Computed values

[r2SCAN] HfSc3N4 (space group Pm-3m) (remark: without LO-TO splitting): highest optical phonon frequency at Γ = 549 1/cm
[PBE] rhombohedral In2GaAlO6 (space group R3, #146) (remark: without LO-TO splitting): highest optical phonon frequency at Γ = 629 1/cm
[GFN1-xTB (tight binding)] 1T-PtS2 (space group P-3m1) (remark: doubtful: it relaxed to a cell whose proportions differ from the given one's by over 8%; without LO-TO splitting): highest optical phonon frequency at Γ = 256 1/cm [experiment: PtS2 (P-3m1): highest zone-centre phonon = 343 cm⁻¹ (film, Raman)]
[PET-OMat-S (machine-learned potential)] tetragonal Mn2PtNi5 (space group P4/mmm, #123) (remark: without LO-TO splitting): highest optical phonon frequency at Γ = 275 1/cm
[PBE] ZnTiCO (space group R3m), +0.5% biaxial strain in the (10-10) plane (remark: without LO-TO splitting): highest optical phonon frequency at Γ = 705 1/cm
[PBEsol] orthorhombic KLiTa2O6 (space group Pmm2, #25) (remark: without LO-TO splitting): highest optical phonon frequency at Γ = 862 1/cm
[PBEsol] InAlS3 (space group P63/mmc), +1% uniaxial strain along [11-20] (remark: without LO-TO splitting): highest optical phonon frequency at Γ = 446 1/cm
[PBE] LaGe2TaO8 (space group I-4m2) (remark: without LO-TO splitting): highest optical phonon frequency at Γ = 835 1/cm
[MACE-MPA-0 (machine-learned potential)] monoclinic CsBiO2 (space group C2/c, #15) (remark: without LO-TO splitting): highest optical phonon frequency at Γ = 515 1/cm
[r2SCAN] B1 InN (remark: without LO-TO splitting): highest optical phonon frequency at Γ = 284 1/cm [experiment: InN (F-43m): highest zone-centre phonon = 457 cm⁻¹ (film, Raman scattering)]
[rev-vdW-DF2] tetragonal CdCuO2 (space group P4/mmm, #123) (remark: without LO-TO splitting): highest optical phonon frequency at Γ = 581 1/cm
[MACE-MPA-0 (machine-learned potential)] hexagonal Li2MnMo3O8 (space group P6_3mc, #186) (remark: doubtful: it relaxed to a cell whose proportions differ from the given one's by over 8%; without LO-TO splitting): highest optical phonon frequency at Γ = 658 1/cm